DFT results

Bi₄Sb₂Te₉, 2D sheet | r²SCAN+D4 | ionization potential 5.35 eV
Mg₄I₅Br₃, 2D sheet | DFT (LDA) | mean nearest-neighbor separation 2.743 Å | height difference Δz between the highest and lowest atoms 3.442 Å | unit cell dimension a 7.930 Å | cell length b 13.67 Å | mean bond length at the I site for 3-fold coordination 2.861 Å | mean bond length at the Br site for 3-fold coordination 2.672 Å
Pb₂HfRuO₆ [P4/mmm] | DFT-PBE (remark: doubtful) | net magnetic moment μ 0.20 μB/atom
Li₇TaO₆ [R3], N(O) (6-fold site), doped with 16.7% nitrogen | DFT-PBE | total magnetic moment per cell 1 μ_B | maximum spin magnetic moment on a single atom 0.261 μ_B
Si₃Ge [P-4m2] | WC | B0 88 GPa
Co3B [Pnma], (001) surface, 10.9 Å film | DFT-PBEsol | vacuum work function 5.04 eV
(0 0 1) Ti₂NbN₃ surface [I4/mmm], 12.8 Å thick | DFT-PBE | electronic density of states near the Fermi level (within about 0.2 eV) 0.497 states/eV per atom
Zn₂CdSb₂P₄ [P-42m] | DFT-PBE | electronic density of states near the Fermi level (within about 0.4 eV) 0.219 states/eV per atom
TaNbVN₃ [P3m1] | DFT (LDA) | electronic density of states near the Fermi level (within about 0.4 eV) 0.154 states/eV per atom
Cu2GeSe3 [Cc], (010) surface, 11.9 Å film | r²SCAN+D3(BJ)-ATM | calculated bandgap energy 0.31 eV [experiment: bulk Cu2GeSe3 (Cc): band gap 0.81 eV (300 K, optical absorption edge)]
NbMoS₄ [C2/m], 2D sheet, 1-layer | PBE+D3(BJ) | electronic density of states near the Fermi level (within about 0.2 eV) 0.522 states/eV per atom
Na2Li4InSb [R-3m], (10-10) surface, 4.2 Å film | DFT-PBEsol | electronic density of states near the Fermi level (within about 0.2 eV) 0.300 states/eV per atom
(1 1 1) fluorite-type CoSi₂ surface [Fm-3m], 15.3 Å thick | AM05 | vacuum work function 5.00 eV [experiment: CoSi2 (Fm-3m): work function 4.55 eV (polycrystal)]
Ga₃Al₄As₇ [Cm], V(As)⁰ (site 1 of 7), 42-atom supercell, elemental reference states | PET-OMat-S (machine-learned potential) | formation energy 3.54 eV
Co₃Cu₂ [Immm] | DFT-PBE | E_f 0.10 eV atom⁻¹
L10 NiPt [P4/mmm], (110) surface, 5.8 Å film | DFT-PBE | net magnetic moment μ 0.57 μB/atom